First-principles data

Crystal  Space group  System  Functional  Remark  Result  expt.
γ-zinc chloride  -  2D sheet, 1L  vdW-DF-cx  -  cleavage energy 0.26 J/m2  -
SnHfO$_4$  No. 14  (001) surface, 10.7 Å thick  r2SCAN  -  calculated smallest direct gap 3.028 eV  -
alpha-tin  No. 227  V$_\text{Sn}$ (q = 0) center, 32-atom supercell  vdW-DF2  -  density of states within about 0.4 eV of the Fermi level 0.428 states/eV per atom  -
VTaBe$_2$B$_2$  No. 187  Mn$_\text{V}$ center, 1/4 substitution  PBEsol  -  lattice constant a 3.204 Å; lattice constant c 6.103 Å; mean distance from the doped site to its 12 nearest neighbours 2.332 Å; change in volume per atom -0.750 %  -
LaNaOSe  No. 160  (11$\bar{2}$0) surface, 12.0 Å thick  PBE+D3  -  electron affinity 1.84 eV  -
Pt$_2$GeSi  No. 11  (010) surface, 3.7 Å thick  PBE  -  density of states within about 0.2 eV of the Fermi level 0.566 states/eV per atom  -
La3CuGeSe7  P63  Sb substituting for Se (site 1 of 3), 1 in 14  PET-OMat-S (machine-learned potential)  -  substitution energy 2.36 eV  -
ScY$_3$O$_6$  No. 146  -  SevenNet-l3i5+D3(BJ) (machine-learned potential)  -  formation energy -3.59 eV/atom  -
3R-tungsten disulfide  -  -  PET-OMat-S+D3(BJ) (machine-learned potential)  -  formation energy -0.95 eV/atom  WS2 (P63/mmc): formation enthalpy -259.4 kJ/mol (thermochemical tables)
SnSSe  No. 156  P$_\text{S}$ center (site 2 of 3), 1/12 substitution  PBE+D3(BJ)  doubtful: the moment doesn't fit the electron count, so bands are partly filled on this k-mesh  net spin moment of the cell 0.778 μB; largest spin moment on one atom 0.183 μB  -
PdPtSe$_2$S$_2$  No. 14  -  PET-MAD-S 1.6 (machine-learned potential)  doubtful: it relaxed to a cell whose proportions differ from the given one's by over 8%  shear modulus (Hill average) 18.40 GPa; Young's modulus (Hill average) 46.37 GPa; Poisson's ratio (Hill average) 0.260; longitudinal speed of sound in a polycrystal 2.971 km/s; transverse speed of sound in a polycrystal 1.693 km/s; elastic Debye temperature 198.2 K  -
MoW$_3$S$_8$  No. 187  Mo$_\text{W}$ (q = 0) center (site 2 of 2), 48-atom cell, chemical potentials of the pure elements  LAK  doubtful: it includes the strain energy of another functional's geometry  formation energy -0.25 eV  -
CuAg  -  (001)-oriented film, ~9 Å thick, outermost Ag replaced by In  PBEsol  -  density of states within about 0.2 eV of the Fermi level 0.339 states/eV per atom  -
SnGe  No. 11  V$_\text{Ge}$ (q = 0) center (next to 1 Ge and 3 Sn), 24-site supercell, μ_Sn at the Sn-rich limit  PBE  -  formation energy 1.72 eV  -
Sb$_6$STe$_8$  No. 12  2D sheet, 1L  PET-OMat-S+D3(BJ) (machine-learned potential)  -  formation energy -0.07 eV/atom  -
Zn2Cd2SSeTe2  Pmm2  -  PBE  -  shear modulus (Hill average) 18.54 GPa; Young's modulus (Hill average) 48.98 GPa; highest zone-centre vibration of the computed cell 254.2 cm⁻¹; energy of mixing from Cd4SSeTe2 and Zn4SSeTe2 in the Pmm2 structure 12.65 meV/atom; Poisson's ratio (Hill average) 0.321; longitudinal speed of sound in a polycrystal 3.663 km/s  -
GaScO$_3$  No. 62  (100) surface, 8.1 Å thick  PBE  -  ionization energy 6.25 eV  -
GeSi2C2Sn  P3m1  -  PBEsol  -  calculated band gap 0.00 eV  -
LuScO$_3$ (lutetium scandate)  No. 156  Pb$_\text{Sc}$ center, 1/6 substitution  LDA  doubtful  net spin moment of the cell 0.105 μB; largest spin moment on one atom 0.028 μB  -
GaAlP$_2$  No. 115  -  optB88-vdW  -  energy of mixing from GaP and AlP in the F-43m structure 1.919 meV/atom  -
PbF$_2$ (lead(II) fluoride)  -  (001)-oriented film, film thickness ~8 Å  HSE06  -  electron affinity 1.67 eV  -
Zn3SSeTe  P3m1  neutral zinc vacancy (VZn) (next to 1 S and 3 Se), 36 atoms/cell  PBE  -  largest spin moment on one atom 0.000 μB  -
GeSiCSn  No. 156  Bi$_\text{Sn}$ center, 1/9 substitution  PBEsol  -  density of states within about 0.4 eV of the Fermi level 0.129 states/eV per atom  -
Ge$_2$N$_2$O  No. 44  (110) surface, 11.8 Å thick  PET-MAD-S 1.6 (machine-learned potential)  -  surface energy 1.75 J/m2  -